Calculations on Hf₄ZrS₂Se₈ in P3̄m1, trigonal with PET-OMAD-S+D3(BJ) (machine-learned potential) yield a formation energy of -1.39 eV per atom.
With SevenNet-0 (machine-learned potential), we obtain for Pd₂Ni₂GeSi₃ in Pm, monoclinic (remark: doubtful: it relaxed to a cell whose proportions differ from the given one's by over 8%) a bulk modulus of 150 GPa.
With SevenNet-l3i5 (machine-learned potential), we obtain for Sn₅Si₇ in P3m1, trigonal a bulk modulus of 58 GPa.
With PET-OMAD-S (machine-learned potential), we obtain for V₂SiC in P4/mmm, tetragonal a lowest optical phonon at the zone centre (negative if imaginary) of -161.0 cm⁻¹.
Calculations on Ti₂Nb₃N₅ in P6̄m2, hexagonal ((0001) in-plane biaxial strain of -0.8%) with MACE-MPA-0 (machine-learned potential) yield a volume of 10.4 Å³ per atom.
Calculations on HfNbSe₄ in C2/m, monoclinic with PET-OMat-S (machine-learned potential) (remark: doubtful: it includes the strain energy of another functional's geometry) yield a formation energy of -1.02 eV per atom.
Calculations on Ta₂NbPO₁₀ in Amm2, orthorhombic (in the unit cell of Ta₂NbVO₁₀) with PBE0 yield a computed band gap of 5.17 eV.
With PBE, we obtain for bcc tungsten a bulk modulus of 310 GPa. When it is measured, the bulk modulus is 308 GPa (bcc, earlier compression experiment).
With PET-OMat-S+D3(BJ) (machine-learned potential), we obtain for β-bismuth monoiodide in C2/m, monoclinic (+3% [100] uniaxial strain) a volume of 39.8 Å³ per atom. Experimentally, unstrained BiI (C2/m) has a volume of 39.78 Å³/atom (diffraction).
With PBE, we obtain for Hg₄ZnSe₅ in I4̄m2, tetragonal a density of 7.166 g/cm³, a mean distance to the nearest neighbour of 2.652 Å, a lattice constant a of 4.344 Å, a lattice constant c of 31.02 Å and a mean distance from the Se site to its 4 nearest neighbours of 2.671 Å.
Calculations on Tl₃NbSe₄ in I4̄3m, cubic (in the unit cell of Tl₃VSe₄) with PBE yield a static dielectric constant of 19.7.
Calculations on CuIr in P4/mmm with PBEsol yield a lowest optical phonon at the zone centre (negative if imaginary) of 172.6 cm⁻¹.
With PBEsol, we obtain for cubic strontium titanate in Pm3̄m, cubic a mean electron effective mass of 0.54 electron masses. In experiments on it, the electron mass is 1.5 mₑ (a cyclotron mass, at a low temperature, by quantum oscillations, on electron-doped single crystals).
With PBEsol, we obtain for Au2Ag3Zn3 in P4mm (on the lattice of Au2Ag3Cu3) a mean distance to the nearest neighbour of 2.672 Å and a mean distance from the Zn site to its 12 nearest neighbours of 2.722 Å.
With GW (G₀W₀@PBE), we obtain for Ru4GeSi3 in R3 (-0.75% uniaxial strain along [0001]) (remark: doubtful: the step to a band edge, which was taken from another method's bands, may not hold here) a computed smallest direct gap of 0.387 eV.
Calculations on A-type lanthanum oxide (+4.5% shear, axes [11̄00] and [112̄0]) with GW (G₀W₀@PBE) yield a computed smallest direct gap of 5.514 eV. As measured, La2O3 (C-form, Ia-3) has an optical gap of 5.6 eV (film, onset of strong absorption, UV absorption edge).
With PET-OMat-S (machine-learned potential), we obtain for TiTaNb₅N₇ in I4mm, tetragonal an elastic constant C44 of 59.00 GPa, a Poisson's ratio (Hill average) of 0.330, a longitudinal speed of sound in a polycrystal of 7.154 km/s, a transverse speed of sound in a polycrystal of 3.607 km/s and an elastic Debye temperature of 544.3 K.
Calculations on BAl₃N₄ in Cm, monoclinic with SCAN yield a hole mass (harmonic mean over directions) of 0.814 m_e.
Calculations on AuBr in P42/ncm with GW (G₀W₀@PBE) yield a computed band gap of 2.59 eV.
Calculations on MgPb₃ in Pm3̄m, cubic (in the unit cell of MgIn₃) with PBE yield a density of states within about 0.2 eV of the Fermi level of 0.349 states/eV per atom.
Calculations on CdMnSSe in R3m, rhombohedral with r2SCAN yield a largest spin moment on one atom of 4.323 μB.
Calculations on Fe2Pt3Pd3 in P-4m2 with EAM (force field) yield a volume of 13.8 Å³ per atom.
Calculations on SnGe3Te4 in Cm (-1.5% biaxial strain in the (001) plane) with r2SCAN yield a lattice constant a of 7.719 Å, a lattice constant b of 4.194 Å, a lattice constant c of 14.59 Å, a density of 6.104 g/cm³, a mean distance to the nearest neighbour of 2.837 Å and a shortest distance from Ge to its first shell of neighbours of 2.807 Å.
With rigid-ion Morse (force field), we obtain for BaSnGe₃O₉ in P6̄c2, hexagonal ((101̄0) in-plane biaxial strain of +3.6%) a volume of 16.8 Å³ per atom. When unstrained BaSnGe3O9 (P-6c2) is measured, the volume is 15.04 Å³/atom (diffraction).